First-principles data

formula, space group, case, experiment, method, volume [Å³/atom]
LiN3, C2/m, -, -, rMS-RPBEl, 12.0
ordered Ba0.5Ca0.5Ge2O5, P1, -, -, GGA-PBEsol, 12.0
L12 NbRu3, -, uniaxial strain ε = +2% along [001], -, SCAN, 14.5
Te2AsPCl2, Pm, -, -, rVV10, 26.6
Si7C, P-4m2, at 5 GPa, -, SevenNet-l3i5 (machine-learned potential), 16.9
ZnAlAsSe, R3m, -0.5% isotropic strain within the (0001) plane, -, GGA-PBEsol, 22.4
α-Ti, -, +1% isotropic strain within the (10-10) plane, unstrained Ti (P63/mmc): volume 17.66 Å³/atom (diffraction), spline MEAM (force field), 17.6
AgAuAl2O4, P-3m1, "superlattice, 2/2 stacking", -, SCAN+rVV10, 10.9
ZnTiF6, Fm-3m, -, -, GGA-PBEsol, 14.6
Au2SbTe, P-6m2, -, -, r2SCAN+SOC, 24.2
Sc5Te, P4/mmm, -, -, GGA-PBEsol, 23.0
Al5C3N, P63mc, +3% isotropic strain within the (10-10) plane, unstrained Al5C3N (P63mc): volume 11.22 Å³/atom (diffraction), GGA-PBEsol, 11.8